| Compound | Space group | Case | Method | Remark | Result | observed |
|---|---|---|---|---|---|---|
| Ca2ScPd3As4 | P-4m2 | Lu substituting for Sc, 1 in 4 | r2SCAN meta-GGA | - | lattice parameter a 4.279 Å; lattice constant c 10.97 Å; ⟨d_NN⟩ (dopant site, 8-fold coordination) 2.886 Å; relative change in mean atomic volume 0.720 % | - |
| tetragonal AlNbNi2 | P4/mmm | - | r2SCAN meta-GGA | - | lattice parameter a 2.771 Å; lattice constant c 6.695 Å; ρ_calc 7.668 g/cc; average distance from each atom to its closest neighbor 2.513 Å; minimum nearest-neighbour distance 2.444 Å | - |
| cubic Bi4CaLa3 | Pm-3m | point defect Y_La, substitution level 1/12 | r2SCAN meta-GGA | - | lattice parameter a 6.608 Å; ⟨d_NN⟩ (dopant site, 6-fold coordination) 3.237 Å; relative change in mean atomic volume -0.877 % | - |
| orthorhombic La2Pd3Si3 | Pmmn | point defect Pt_Pd (site 1 of 3), substitution level 1/12 | r2SCAN meta-GGA | - | lattice parameter a 4.276 Å; lattice parameter b 4.281 Å; lattice constant c 17.30 Å; ⟨d_NN⟩ (dopant site, 4-fold coordination) 2.470 Å; relative change in mean atomic volume -0.023 % | - |
| hexagonal Hg2Yb | P6/mmm | point defect Sc_Yb, substitution level 1/12 | r2SCAN meta-GGA | - | lattice parameter a 4.893 Å; lattice constant c 3.476 Å; ⟨d_NN⟩ (dopant site, 14-fold coordination) 3.295 Å; relative change in mean atomic volume -1.136 % | - |
| rhombohedral AlGa2Ni4Y | R-3m | - | r2SCAN meta-GGA | - | lattice parameter a 4.021 Å; lattice constant c 24.35 Å; ρ_calc 7.163 g/cc; average distance from each atom to its closest neighbor 2.431 Å; minimum nearest-neighbour distance 2.295 Å | - |
| Ca2Pt5P2 | P4/mmm | Zr substituting for Ca (16-fold site), 1 in 8 | r2SCAN meta-GGA | - | lattice parameter a 4.143 Å; lattice constant c 8.674 Å; ⟨d_NN⟩ (dopant site, 16-fold coordination) 3.076 Å; relative change in mean atomic volume -0.256 % | - |
| hexagonal perovskite BaNiO3 | - | point defect Zn_Ni, substitution level 1/6 | HSE06 hybrid DFT | - | lattice parameter a 5.656 Å; lattice constant c 4.829 Å; ⟨d_NN⟩ (dopant site, 6-fold coordination) 1.981 Å; relative change in mean atomic volume 1.516 % | - |
| orthorhombic Cu5Rh | Cmmm | - | r2SCAN meta-GGA | - | lattice parameter a 3.693 Å; lattice parameter b 10.68 Å; lattice constant c 3.623 Å; ρ_calc 9.780 g/cc; average distance from each atom to its closest neighbor 2.519 Å; minimum nearest-neighbour distance 2.498 Å | - |
| monoclinic Bi3Ge4InTe10 | Pm | - | r2SCAN+rVV10 | - | lattice parameter a 7.362 Å; lattice parameter b 4.235 Å; lattice constant c 17.79 Å | - |
| tetragonal B2Cu2O6Sr | I4/mcm | - | HSE06 hybrid DFT | not the ground state | lattice parameter a 9.019 Å; lattice constant c 6.761 Å | a = 9.001, c = 6.655 Å (diffraction) |
| monoclinic CoGa2Y2 | C2/m | - | DFT (PBEsol) | - | lattice parameter a 10.59 Å; lattice parameter b 4.122 Å; lattice constant c 10.20 Å; ρ_calc 6.362 g/cc; average distance from each atom to its closest neighbor 2.619 Å; conventional unit-cell parameter β 118.2 ° | - |
| La4RhGa3 | Pmm2 | Zr substituting for La (next to 7 Ga), 1 in 16 | r2SCAN meta-GGA | - | lattice parameter a 4.273 Å; lattice parameter b 4.467 Å; lattice constant c 10.93 Å; ⟨d_NN⟩ (dopant site, 7-fold coordination) 3.008 Å; relative change in mean atomic volume -2.351 % | - |
| Ti6RuAlC4 | P-6m2 | Sn substituting for Al, 1 in 4 | r2SCAN meta-GGA | - | lattice parameter a 3.055 Å; lattice constant c 18.24 Å; ⟨d_NN⟩ (dopant site, 12-fold coordination) 2.986 Å; relative change in mean atomic volume 0.530 % | - |
| Pd3InAs | P1 | Ge substituting for In (site 1 of 2), 1 in 6 | DFT (PBEsol) | - | lattice parameter a 4.162 Å; lattice parameter b 5.596 Å; lattice constant c 7.468 Å; ⟨d_NN⟩ (dopant site, 11-fold coordination) 2.802 Å; relative change in mean atomic volume -0.665 % | - |
| double perovskite Ca2FeO6Sb | - | point defect Co_Fe, substitution level 1/4 | HSE06 hybrid DFT | not the ground state | lattice parameter a 5.410 Å; lattice parameter b 5.542 Å; lattice constant c 9.422 Å; ⟨d_NN⟩ (dopant site, 6-fold coordination) 2.014 Å; relative change in mean atomic volume -0.231 % | - |
| tetragonal Pt5Ru | P4/mmm | - | r2SCAN meta-GGA | - | lattice parameter a 2.750 Å; lattice constant c 11.89 Å; ρ_calc 19.88 g/cc; average distance from each atom to its closest neighbor 2.723 Å; minimum nearest-neighbour distance 2.695 Å | - |
| La6Ir2CoAu | R3 | - | r2SCAN meta-GGA | - | lattice parameter a 7.239 Å; lattice constant c 20.08 Å | - |
| orthorhombic ordered Hf0.5Zr0.5N | Pmmn | - | r2SCAN meta-GGA | - | lattice parameter a 3.166 Å; lattice parameter b 5.454 Å; lattice constant c 5.485 Å | - |
| V3O7 | Pmmn | - | rVV10 | - | lattice parameter a 5.425 Å; lattice parameter b 10.54 Å; lattice constant c 4.382 Å | - |
| InTe-I | - | - | r2SCAN meta-GGA | - | lattice parameter a 8.590 Å; lattice constant c 7.203 Å | a = 8.44, c = 7.2 Å (tetragonal) |
| monoclinic LaO4Sb | C2/c | point defect N_O (4-fold site), substitution level 1/16 | DFT (PBEsol) | - | lattice parameter a 7.208 Å; lattice parameter b 11.25 Å; lattice constant c 5.137 Å; ⟨d_NN⟩ (dopant site, 2-fold coordination) 2.086 Å; relative change in mean atomic volume 0.743 % | - |
| monoclinic C8Si5Ta3 | Pm | point defect Sb_Si (site 4 of 5), substitution level 1/10 | r2SCAN meta-GGA | - | lattice parameter a 5.607 Å; lattice parameter b 3.172 Å; lattice constant c 10.89 Å; ⟨d_NN⟩ (dopant site, 4-fold coordination) 2.327 Å; relative change in mean atomic volume 2.201 % | - |
| tetragonal BeCu2S4Sn | I-42m | point defect As_S, substitution level 1/16 | r2SCAN meta-GGA | - | lattice parameter a 5.240 Å; lattice constant c 10.78 Å; ⟨d_NN⟩ (dopant site, 4-fold coordination) 2.362 Å; relative change in mean atomic volume 0.988 % | - |
| wolframite-type NbO4Sc | P2/c | point defect Li_Sc, substitution level 1/8 | HSE06 hybrid DFT | - | lattice parameter a 4.790 Å; lattice parameter b 5.726 Å; lattice constant c 5.118 Å; ⟨d_NN⟩ (dopant site, 6-fold coordination) 2.175 Å; relative change in mean atomic volume 1.182 % | - |
| orthorhombic FeRbS2 | Immm | point defect Mn_Fe, substitution level 1/8 | r2SCAN meta-GGA | - | lattice parameter a 5.434 Å; lattice parameter b 6.945 Å; lattice constant c 11.51 Å; ⟨d_NN⟩ (dopant site, 4-fold coordination) 2.222 Å; relative change in mean atomic volume 0.249 % | - |
| monoclinic P2RbS7V | C2 | - | HSE06 hybrid DFT | - | lattice parameter a 8.608 Å; lattice parameter b 9.758 Å; lattice constant c 6.806 Å | - |
| tetragonal Co8In | I4/mmm | - | DFT (PBEsol) | - | lattice parameter a 7.576 Å; lattice constant c 3.558 Å; ρ_calc 9.536 g/cc; average distance from each atom to its closest neighbor 2.363 Å; minimum nearest-neighbour distance 2.327 Å | - |
| monoclinic As3Ga5In2P4 | Cm | - | r2SCAN meta-GGA | - | lattice parameter a 17.50 Å; lattice parameter b 4.003 Å; lattice constant c 9.806 Å | - |
| trigonal AgAu4Bi2In3 | P3m1 | - | DFT (PBEsol) | - | lattice parameter a 4.469 Å; lattice constant c 13.68 Å | - |
| tetragonal BeCdSe2 | P-4m2 | - | r2SCAN meta-GGA | - | lattice parameter a 3.912 Å; lattice constant c 5.873 Å | - |
| trigonal In2NP | P3m1 | point defect S_N (site 2 of 4), substitution level 1/12 | r2SCAN meta-GGA | - | lattice parameter a 3.887 Å; lattice constant c 25.40 Å; ⟨d_NN⟩ (dopant site, 4-fold coordination) 2.642 Å; relative change in mean atomic volume 2.103 % | - |